DFT results

r2SCAN meta-GGA run on trigonal In2ScN3 (P-3m1), ε_biax = -1% in the (0001) plane finished: lattice constant a = 3.242 Å, lattice constant c = 7.966 Å, density = 7.250 g/cm³, mean distance to the nearest neighbour = 2.284 Å, shortest distance from Sc to its first shell of neighbours = 2.253 Å, longest distance from Sc to its first shell of neighbours = 2.253 Å
r2SCAN meta-GGA run on MgAgAs-type PtTiGe, uniaxial [111] strain of +2% finished: lattice constant a = 5.969 Å, density = 9.863 g/cm³, mean distance to the nearest neighbour = 2.576 Å, shortest distance from Ge to its first shell of neighbours = 2.577 Å, longest distance from Ge to its first shell of neighbours = 2.607 Å, mean transverse strain = -0.537 % [experimental value: unstrained PtTiGe (F-43m): a = 5.935 Å (powder, diffraction)]
r2SCAN meta-GGA run on monoclinic Au3Rb2KCs3Cl3 (Cm) finished: lattice constant a = 8.378 Å, lattice constant b = 14.51 Å, lattice constant c = 8.600 Å, density = 4.388 g/cm³, mean distance to the nearest neighbour = 3.349 Å, β of the conventional cell = 109.0 °
r2SCAN meta-GGA run on rhombohedral AuAg3S2 (R32) finished: lattice constant a = 7.597 Å, lattice constant c = 8.550 Å, density = 6.816 g/cm³, mean distance to the nearest neighbour = 2.347 Å [experimental value: AuAg3S2 (uytenbogaardtite, R-3c): density 8.3 g/cm³]
HSE06 hybrid DFT run on tetragonal La2SrS2F4 (I4/mmm) finished: lattice constant a = 4.054 Å, lattice constant c = 19.79 Å, density = 5.162 g/cm³, mean distance to the nearest neighbour = 2.609 Å
r2SCAN meta-GGA run on tetragonal InWTi2 (P4/mmm), uniaxial [110] strain of +2% finished: lattice constant a = 3.320 Å, lattice constant c = 6.368 Å, density = 9.335 g/cm³, mean distance to the nearest neighbour = 2.767 Å, shortest distance from In to its first shell of neighbours = 2.917 Å, longest distance from In to its first shell of neighbours = 3.320 Å
r2SCAN meta-GGA run on orthorhombic CuCd2Ti6 (Fmmm), uniaxial [010] strain of +1.5% finished: lattice constant a = 3.940 Å, lattice constant b = 12.13 Å, lattice constant c = 12.95 Å, density = 6.180 g/cm³, mean distance to the nearest neighbour = 2.774 Å, shortest distance from Cu to its first shell of neighbours = 2.755 Å
GGA-PBEsol run on TeS (P1) finished: lattice constant a = 4.057 Å, lattice constant b = 4.184 Å, lattice constant c = 10.48 Å, density = 5.074 g/cm³, mean distance to the nearest neighbour = 2.383 Å, shortest distance from Te to another atom = 2.506 Å